First-principles data

With MACE-MPA-0 (machine-learned potential), we obtain for MnSSeZn (Cm) an isotropic shear modulus μ (Hill approximation) of 17.37 GPa, an E_Hill of 46.71 GPa, an isotropic Poisson ratio (VRH) of 0.344, a longitudinal sound velocity v_l (polycrystalline) of 4.175 km s⁻¹, a transverse acoustic velocity v_T in polycrystalline form of 2.034 km s⁻¹ and a Debye temperature Θ_D from the average sound velocity of 239.7 K.

Calculations on PtPdAu2 (P2/m) with PET-MAD-S 1.6 (machine-learned potential) yield an isotropic shear modulus μ (Hill approximation) of 35.56 GPa, an E_Hill of 99.46 GPa, an isotropic Poisson ratio (VRH) of 0.398, a longitudinal sound velocity v_l (polycrystalline) of 3.445 km s⁻¹, a transverse acoustic velocity v_T in polycrystalline form of 1.416 km s⁻¹ and a Debye temperature Θ_D from the average sound velocity of 188.3 K.

Calculations on ordered Cd0.25Mg0.75O (Cm) with SevenNet-0 (machine-learned potential) yield an isotropic shear modulus μ (Hill approximation) of 36.36 GPa, an E_Hill of 97.91 GPa, an isotropic Poisson ratio (VRH) of 0.346, a longitudinal sound velocity v_l (polycrystalline) of 6.324 km s⁻¹, a transverse acoustic velocity v_T in polycrystalline form of 3.066 km s⁻¹ and a Debye temperature Θ_D from the average sound velocity of 432.1 K.

With SevenNet-0 (machine-learned potential), we obtain for GaInSc2Se6 (R3) an isotropic shear modulus μ (Hill approximation) of 14.98 GPa, an E_Hill of 41.54 GPa, an elastic constant C11 of 82.68 GPa, an elastic constant C12 of 53.97 GPa, an elastic constant C13 of 46.66 GPa and an elastic constant C33 of 89.10 GPa.

With PET-OMat-S (machine-learned potential), we obtain for Co3RuSi8 (Cmmm) an isotropic shear modulus μ (Hill approximation) of 56.93 GPa and an E_Hill of 153.3 GPa.

Calculations on HfN3RuTi (Imm2) with SevenNet-0 (machine-learned potential) yield an isotropic shear modulus μ (Hill approximation) of 53.99 GPa, an E_Hill of 150.3 GPa, an isotropic Poisson ratio (VRH) of 0.392, a longitudinal sound velocity v_l (polycrystalline) of 5.700 km s⁻¹, a transverse acoustic velocity v_T in polycrystalline form of 2.402 km s⁻¹ and a Debye temperature Θ_D from the average sound velocity of 364.4 K.

Calculations on Ge3PbSe2Te2 (C2/m) with MACE-MPA-0 (machine-learned potential) yield an isotropic shear modulus μ (Hill approximation) of 22.38 GPa, an E_Hill of 55.84 GPa, an isotropic Poisson ratio (VRH) of 0.247, a longitudinal sound velocity v_l (polycrystalline) of 3.209 km s⁻¹, a transverse acoustic velocity v_T in polycrystalline form of 1.859 km s⁻¹ and a Debye temperature Θ_D from the average sound velocity of 205.1 K.

Calculations on Pb2Si (Imm2) with PET-OMAD-S (machine-learned potential) yield an isotropic shear modulus μ (Hill approximation) of 13.36 GPa, an E_Hill of 35.80 GPa, an isotropic Poisson ratio (VRH) of 0.340, a longitudinal sound velocity v_l (polycrystalline) of 2.732 km s⁻¹, a transverse acoustic velocity v_T in polycrystalline form of 1.345 km s⁻¹ and a Debye temperature Θ_D from the average sound velocity of 139.9 K.

With PET-OMAD-S (machine-learned potential), we obtain for Al2As4InY (P4/mmm) an isotropic shear modulus μ (Hill approximation) of 33.41 GPa, an E_Hill of 87.65 GPa, an elastic constant C11 of 128.6 GPa, an elastic constant C12 of 68.77 GPa, an elastic constant C13 of 37.92 GPa and an elastic constant C33 of 151.8 GPa.

With PBE, we obtain for antiperovskite Sc3AlC (Pm-3m) an isotropic shear modulus μ (Hill approximation) of 83.58 GPa, an E_Hill of 196.4 GPa, an elastic constant C11 of 220.5 GPa, an elastic constant C12 of 40.76 GPa, an elastic constant C44 of 79.62 GPa and an isotropic Poisson ratio (VRH) of 0.175.

With PBE+D3(BJ), we obtain for TaF5 (tantalum pentafluoride) (I4/m) an isotropic shear modulus μ (Hill approximation) of 16.00 GPa, an E_Hill of 38.41 GPa, an elastic constant C11 of 13.22 GPa, an elastic constant C12 of 5.86 GPa and an elastic constant C13 of 3.88 GPa.

With PBEsol, we obtain for GaInPSb (Pmm2) (at the lattice parameters of InGaAsSb) an isotropic shear modulus μ (Hill approximation) of 28.96 GPa, an E_Hill of 71.15 GPa, an isotropic Poisson ratio (VRH) of 0.229, a longitudinal sound velocity v_l (polycrystalline) of 4.086 km s⁻¹, a transverse acoustic velocity v_T in polycrystalline form of 2.424 km s⁻¹ and a Debye temperature Θ_D from the average sound velocity of 261.9 K.

Calculations on Co2ZrV2 (I4/mmm) with PET-OMat-S (machine-learned potential) yield an isotropic shear modulus μ (Hill approximation) of 34.95 GPa, an E_Hill of 97.51 GPa, an elastic constant C11 of 177.5 GPa, an elastic constant C12 of 141.9 GPa, an elastic constant C13 of 138.2 GPa and an elastic constant C33 of 204.8 GPa.

With PET-MAD-S 1.6 (machine-learned potential), we obtain for Sn (tin) (Pm-3m) (at 0.5 GPa) an isotropic shear modulus μ (Hill approximation) of 25.58 GPa, an E_Hill of 64.79 GPa, an elastic constant C11 of 110.6 GPa, an elastic constant C12 of 14.02 GPa and an elastic constant C44 of 16.24 GPa. In experiments on Sn (I41/amd) at ambient pressure, the Young's modulus is 50 GPa. In experiments on Sn (β (tetragonal), I41/amd) at ambient pressure, the shear modulus is 20.6 GPa.

Calculations on CoGePtSi (Pmc21) with MACE-MPA-0 (machine-learned potential) yield an isotropic shear modulus μ (Hill approximation) of 75.58 GPa and an E_Hill of 198.2 GPa.

With PET-OMat-S (machine-learned potential), we obtain for ordered Sc0.5In0.5N (Amm2) an isotropic shear modulus μ (Hill approximation) of 108.1 GPa and an E_Hill of 269.8 GPa.

Calculations on GeNbS8SiY (I-4m2) with MACE-MPA-0 (machine-learned potential) yield an isotropic shear modulus μ (Hill approximation) of 25.58 GPa, an E_Hill of 67.59 GPa, an elastic constant C11 of 91.11 GPa, an elastic constant C12 of 26.31 GPa, an elastic constant C13 of 54.03 GPa and an elastic constant C33 of 155.3 GPa.

With MACE-MPA-0 (machine-learned potential), we obtain for N8Si3Zr3 (C2) an isotropic shear modulus μ (Hill approximation) of 57.86 GPa, an E_Hill of 152.7 GPa, an isotropic Poisson ratio (VRH) of 0.320, a longitudinal sound velocity v_l (polycrystalline) of 6.904 km s⁻¹, a transverse acoustic velocity v_T in polycrystalline form of 3.554 km s⁻¹ and a Debye temperature Θ_D from the average sound velocity of 515.1 K.

With SevenNet-0 (machine-learned potential), we obtain for FeLaS3 (Pm-3m) an isotropic shear modulus μ (Hill approximation) of 20.12 GPa, an E_Hill of 55.89 GPa, an elastic constant C11 of 115.5 GPa, an elastic constant C12 of 68.23 GPa and an elastic constant C44 of 18.08 GPa.

With PBEsol, we obtain for PbSe (lead selenide) (Fm-3m) (at 4 GPa) an isotropic shear modulus μ (Hill approximation) of 33.75 GPa, an E_Hill of 87.37 GPa, an elastic constant C11 of 183.4 GPa, an elastic constant C12 of 14.41 GPa, an elastic constant C44 of 16.22 GPa and an isotropic Poisson ratio (VRH) of 0.294. Experiment gives PbSe (Fm-3m) at ambient pressure a shear modulus of 26.2 GPa (isotropic average of measured elastic constants), a Young's modulus of 64.8 GPa, a C44 of 15.9 GPa (300 K) and a Poisson's ratio of 0.291 (isotropic average of measured elastic constants). Experiment gives PbSe (cubic, Fm-3m) at ambient pressure a C11 of 117.8 GPa (single crystal, 298 K) and a C12 of 19 GPa.

Calculations on N5Sc4Y (R-3m) with MACE-MPA-0 (machine-learned potential) yield an isotropic shear modulus μ (Hill approximation) of 150.1 GPa, an E_Hill of 352.9 GPa, an elastic constant C11 of 380.1 GPa, an elastic constant C12 of 82.66 GPa, an elastic constant C13 of 75.34 GPa and an elastic constant C33 of 404.9 GPa.

Calculations on C5MoSi2Ti2 (R3m) with PET-MAD-S 1.6 (machine-learned potential) yield an isotropic shear modulus μ (Hill approximation) of 93.46 GPa, an E_Hill of 241.0 GPa, an elastic constant C11 of 327.8 GPa, an elastic constant C12 of 108.0 GPa, an elastic constant C13 of 110.9 GPa and an elastic constant C33 of 410.8 GPa.

With SevenNet-0 (machine-learned potential), we obtain for GaAl2P2As (Cm) an isotropic shear modulus μ (Hill approximation) of 32.72 GPa and an E_Hill of 85.98 GPa.

Calculations on CoNi2Si4Zr (Pm) with SevenNet-l3i5 (machine-learned potential) (remark: doubtful: it relaxed to a cell whose proportions differ from the given one's by over 8%) yield an isotropic shear modulus μ (Hill approximation) of 57.42 GPa, an E_Hill of 153.4 GPa, an isotropic Poisson ratio (VRH) of 0.335, a longitudinal sound velocity v_l (polycrystalline) of 6.255 km s⁻¹, a transverse acoustic velocity v_T in polycrystalline form of 3.113 km s⁻¹ and a Debye temperature Θ_D from the average sound velocity of 438.9 K.